Zr3Cu4Pb2 in P-62m / SCAN (remark: doubtful: it includes the strain energy of another functional's geometry) / energy of formation: -0.23 eV/atom
Hg₂SO₄ in P2/c, #13 / rev-vdW-DF2 / energy of formation: -1.04 eV/atom; vs experiment: formation enthalpy -741.99 kJ/mol (298 K)
K8ZnHgP2As2 in Pm / GGA-PBE (remark: doubtful: it includes the strain energy of another functional's geometry) / energy of formation: -0.42 eV/atom
YGaO₃ in I4/mcm, #140 / GGA-PBE / energy of formation: -2.56 eV/atom
Pb₂ZrHfO₆ in I4/m, #87 / GGA-PBE (remark: doubtful: it includes the strain energy of another functional's geometry) / energy of formation: -2.53 eV/atom
Ta₅As₄ in I4/m, #87 / r2SCAN+rVV10 (remark: doubtful: it includes the strain energy of another functional's geometry) / energy of formation: -0.60 eV/atom
ordered Mg₅Al₁.₅In₀.₅ in Cm, #8 / PET-MAD-S 1.6 (machine-learned potential) / energy of formation: -0.03 eV/atom
LaYGeI2 in R3m / revPBE (remark: doubtful: it includes the strain energy of another functional's geometry) / energy of formation: -1.25 eV/atom
GaAlO3 in R-3 / PBE+D4 (remark: doubtful: it includes the strain energy of another functional's geometry) / energy of formation: -2.51 eV/atom
AlGa3O6 in Pm / PW91 (remark: doubtful: it includes the strain energy of another functional's geometry) / energy of formation: -2.06 eV/atom
ordered Sn₀.₅Si₀.₅O₂ in I4₁/amd, #141 / GGA-PBEsol / energy of formation: -2.19 eV/atom
ordered InP₀.₈As₀.₂ in Imm2, #44 / GGA-PBE / energy of formation: -0.24 eV/atom
ε-InSe in P-6m2 / rSCAN (remark: doubtful: it includes the strain energy of another functional's geometry) / energy of formation: -0.66 eV/atom; vs experiment: InSe (phase not stated): formation enthalpy -118 kJ/mol (298.15 K)
La3Ti2AlO9 in P-3m1 / SevenNet-0 (machine-learned potential) / energy of formation: -3.25 eV/atom
NiAgCu2Al2 in P4mm / SevenNet-0 (machine-learned potential) / energy of formation: -0.29 eV/atom
Ru₂FeSn in Fm3̄m, #225 / SevenNet-l3i5 (machine-learned potential) / energy of formation: 0.03 eV/atom
Sn₅SiGe₆ in P31m, #157 / GGA-PBEsol / energy of formation: 0.05 eV/atom
AlB2-type NbB2 in P6/mmm / r²SCAN / energy of formation: -0.76 eV/atom; vs experiment: formation enthalpy -181 kJ/mol (298 K, direct synthesis calorimetry)
BiS₂ in C2/m, #12 / TPSS (remark: doubtful: it includes the strain energy of another functional's geometry) / energy of formation: -0.31 eV/atom
ordered Al₀.₅In₁.₅O₃ in R3, #146 / GGA-PBE / energy of formation: -1.88 eV/atom
NaLiAl₂O₄ in C2/m, #12 / PBE+D2 (remark: doubtful: it includes the strain energy of another functional's geometry) / energy of formation: -2.78 eV/atom
alpha-alane (AlH₃) / AM05 (remark: doubtful: it includes the strain energy of another functional's geometry) / energy of formation: 0.02 eV/atom; vs experiment: formation enthalpy -11.4 kJ/mol (by calorimetry)
PdTa₂S₃Se₃ in Cm, #8 / LDA (remark: doubtful: it includes the strain energy of another functional's geometry) / energy of formation: -0.88 eV/atom
BiSbSeTe2 in C2/m / PET-OMat-S (machine-learned potential) (remark: doubtful: it includes the strain energy of another functional's geometry) / energy of formation: -0.23 eV/atom
NbGeSb in P4/nmm, #129 / PW91 (remark: doubtful: it includes the strain energy of another functional's geometry) / energy of formation: -0.32 eV/atom
RhNiAl₂ in P4/mmm, #123 / GGA-PBE / energy of formation: -0.85 eV/atom
alpha-SnS in Pnma, #62, 2D sheet, 1-layer / vdW-DF-cx / energy of formation: -0.48 eV/atom
PdGa₂Al₂Ge in R3m, #160 / GGA-PBEsol / energy of formation: -0.27 eV/atom
CuAlI4 in C2/m, sheet, 1 layer / PBE+D3(BJ) / energy of formation: -0.60 eV/atom
WGeSi in I4mm, #107 / LDA (remark: doubtful: it includes the strain energy of another functional's geometry) / energy of formation: -0.20 eV/atom
Fe₂RhCo in Fm3̄m, #225 / GGA-PBEsol / energy of formation: 0.02 eV/atom
cubic antiperovskite Rb₃AuO / PW91 / energy of formation: -0.71 eV/atom